Calculated properties

Crystal, Symmetry, Case, Theory, Remark, Result, experiment
hexagonal Th-Co-Au compound ThCoAu, "P6₃/mmc, hexagonal", -, r²SCAN, -, total magnetic moment per atom 0.3 μ_B/atom, -
tetragonal ordered In₀.₅Al₀.₅Sb, "P4̄m2, tetragonal", -, GW (G₀W₀@PBE), -, calculated VBM–CBM gap 1.1 eV, -
monoclinic hafnium platinum sulfide (HfPtS₄), "C2/m, monoclinic", "neutral Pt monovacancy (V_Pt), 36-atom supercell, elemental reference states", MACE-MPA-0+D3(BJ) (machine-learned potential), -, formation enthalpy 2.8 eV, -
orthorhombic CGeSi₄, "Imm2, orthorhombic", -, PBEsol, -, length of lattice vector a 3.587 Å; b-axis lattice constant 3.593 Å; length of lattice vector c 15.51 Å; calculated density 3.273 g cm⁻³; avg. NN distance r_NN 2.169 Å; min. internuclear distance 2.039 Å, -
B1 YN, -, "(001) facet, slab thickness = 9.8 Å", PBE, -, VBM depth below vacuum 3.2 eV, -
trigonal In-Ga-Bi compound InGa₂Bi₃, "P3m1, trigonal", "neutral Bi on the Ga site (Bi_Ga) (site 2 of 2), 24-atom supercell, elemental reference states", PET-MAD-S 1.6 (machine-learned potential), -, formation enthalpy 0.7 eV, -
cubic diamond (C), -, "(111) facet, 6.2 Å thick hydrogen-passivated film", PBEsol, -, VBM depth below vacuum 3.8 eV, -
rhombohedral aluminum hydride (AlH₃), "R3̄c, rhombohedral", "(112̄0) facet, slab thickness = 8.8 Å", MACE-MPA-0+D3(BJ) (machine-learned potential), -, specific surface energy 0.8 J/m^2, -
trigonal ordered Zn₀.₁₂₅Cd₀.₈₇₅Te, "P3m1, trigonal", -, PBE0@PBE, -, calculated VBM–CBM gap 2.3 eV, -
face-centered cubic Pd, -, -, r²SCAN, -, density of electronic states g(E) within roughly 0.2 eV on either side of the Fermi level 2.113 states/eV per atom; Fermi velocity averaged over the Fermi surface 2.809 10⁵ m/s, -
orthorhombic TiGeO₄, "Cmmm, orthorhombic", "(010) facet, slab thickness = 13.0 Å", PBE, -, specific surface energy 0.7 J/m^2, -
C54-TiSi₂, -, "Sc atom occupying a Ti lattice site (Sc_Ti), sublattice concentration 1/12", MACE-MPA-0 (machine-learned potential), -, substitution energy E_sub 0.8 eV, -
tetragonal ordered Ga₀.₅Al₀.₅N, "P4/mmm, tetragonal", "neutral N monovacancy (V_N) (next to 2 Al and 4 Ga), 32-atom supercell at +0.8% equibiaxial strain parallel to (001), pure elements as reservoirs", SevenNet-l3i5+D3(BJ) (machine-learned potential), -, formation enthalpy 3.5 eV, -
ordered Mg₀.₇₅Cd₀.₂₅, -, "(111)-cut slab, ~8 Å thick, outermost Cd replaced by Hg", LDA, -, work function 4.0 eV, -
trigonal In₂AlP₂As, "P3m1, trigonal", "Te atom occupying an As lattice site (Te_As), sublattice concentration 1/4", SevenNet-0+D3(BJ) (machine-learned potential), -, substitution energy E_sub 0.2 eV, -
rhombohedral calcium hafnium zirconium sulfide (Ca₂HfZrS₆), "R3, rhombohedral", "P atom occupying a S lattice site (P_S) (site 2 of 2), sublattice concentration 1/18", PBE0@PBE, doubtful, calculated largest spacing between adjacent energy levels near the Fermi level 1.787 eV, -
monoclinic SnGe₂O₆, "C2/c, monoclinic", "(001) facet, slab thickness = 5.3 Å", HSE06@PBE, -, VBM depth below vacuum 8.2 eV, -
K2NaAlF6, Fm-3m, "neutral F vacancy, 40-atom cell, from the pure elements", PBEsol, -, formation enthalpy 6.7 eV, -
cubic perovskite SrTiO₃, -, "La atom occupying a Sr lattice site (La_Sr), sublattice concentration 1/8", PBE, doubtful, total spin moment m_s of the cell 0.109 μB; max. atomic spin moment m_s 0.014 μB, -
KSnAs, P63mc, "(10-10) surface, 14.2 Å film", revTPSS, doubtful: it includes the strain energy of another functional's geometry, specific surface energy 0.6 J/m^2, -
CaF2-type CoSi₂, -, "neutral Si self-interstitial (Siᵢ), 24-atom cell, Co-rich growth conditions", MACE-MPA-0 (machine-learned potential), -, formation enthalpy 3.6 eV, -
monoclinic ordered Mg₀.₅Zn₀.₅O, "Cm, monoclinic", -, PBEsol, -, calculated largest spacing between adjacent energy levels near the Fermi level 1.963 eV; calculated HOMO-LUMO gap 1.963 eV, "Mg0.5Zn0.5O (alloy, P63mc): band gap 4.5 eV (film)"
SnSb2Se2Te2, R3m, "sheet, 1 layer", LAK, doubtful, VBM depth below vacuum 5.1 eV, -
rocksalt HfN, "Fm3̄m, cubic", -, PBEsol+SOC, -, density of electronic states g(E) within roughly 0.2 eV on either side of the Fermi level 0.295 states/eV per atom; Fermi velocity averaged over the Fermi surface 10.88 10⁵ m/s, -
monoclinic YCN, "C2/m, monoclinic", "(010) facet, slab thickness = 9.3 Å", HSE06, -, EA 2.1 eV, -
rhombohedral titanium carbide (Ti₂C), "R3̄m, rhombohedral", -, PET-OMAD-S (machine-learned potential), -, formation energy per atom -0.7 eV/atom, -
trigonal tantalum tin selenide (TaSnSe₄), "P3̄m1, trigonal", -, PBE+D3(BJ), -, density of electronic states g(E) within roughly 0.4 eV on either side of the Fermi level 0.313 states/eV per atom, -
face-centered cubic Cu, -, "(111) facet, slab thickness = 12.6 Å", r2SCAN+D3(BJ), -, work function 4.8 eV, "work function 4.94 eV (fcc, single crystal, (111) face, photoemission)"
monoclinic WMoSe₃Te, "C2/m, monoclinic", "2D sheet, thickness of 2 layers", vdW-DF2, -, calculated direct band gap 1.283 eV, -
trigonal Pb₂SnS₂Te, "P3m1, trigonal", "(112̄0) facet, slab thickness = 4.3 Å", PBEsol, doubtful: it includes the strain energy of another functional's geometry, specific surface energy 0.3 J/m^2, -
monoclinic Cd₄Zn₂Se₃Te₃, "Cm, monoclinic", -, PBE, -, Hill-averaged shear modulus G_H 16.13 GPa; Hill-averaged Young's modulus 42.90 GPa, -
CdZnSeTe, R3m, -, PBEsol, -, atomic volume 28 Å³ per atom, -